First-principles data

compound & space group & case & theory & volume [Å³ per atom] & experiment \\
\hline
tetragonal Hf2SnSiO8 & #119 & +3% isotropic strain within the (001) plane & DFT (PBE) & 12.7 & - \\
MoAlB MAB phase & Cmcm & at 5 GPa & DFT (PBEsol) & 11.2 & MoAlB (Cmcm) at ambient pressure: volume 11.61 Å³/atom (diffraction) \\
NbReS2Se2 & P3m1 & - & DFT-LDA & 18.4 & - \\
tetragonal GeSi2 & #119 & - & DFT (PBE) & 21.4 & - \\
hexagonal MoSSe & #187 & - & PBE+D3(BJ) & 18.5 & - \\
cubic Au3Zn & #221 & - & r²SCAN+rVV10 & 16.5 & Au3Zn (Cmce): volume 16.26 Å³/atom (diffraction) \\
trigonal MgCdZn2O4 & #156 & +0.75% isotropic strain within the (0001) plane & r2SCAN meta-GGA & 13.0 & - \\
Ge2Si & I-4m2 & +1% biaxial strain in the (001) plane & Tersoff (force field) & 22.0 & - \\
orthorhombic Ba2ZrTiO6 & #25 & +1% isotropic strain within the (001) plane & DFT (PBE) & 14.5 & - \\
tetragonal Ba3ZrTi2O9 & #99 & under uniaxial strain of -0.5% in the [001] direction & MACE-MPA-0+D3(BJ) (machine-learned potential) & 13.7 & - \\
D023 HfAl3 & - & - & WC & 16.8 & - \\
Sr2ZrTiO6 & P4/mbm & - & rigid-ion Morse (force field) & 13.1 & - \\
β-cristobalite SiO2 & #227 & -1% isotropic strain within the (111) plane & Tersoff (force field) & 18.0 & unstrained SiO2 (Fd-3m): volume 15.04 Å³/atom (diffraction) \\
rhombohedral La2RuAlO6 & #148 & under uniaxial strain of -1.5% in the [0001] direction & SevenNet-l3i5 (machine-learned potential) & 11.9 & - \\
CeZrNi4 & F-43m & - & DFT-LDA & 13.7 & - \\
γ-Ge3N4 & #227 & -1.5% isotropic strain within the (001) plane & PET-MAD-S 1.6 (machine-learned potential) & 9.7 & - \\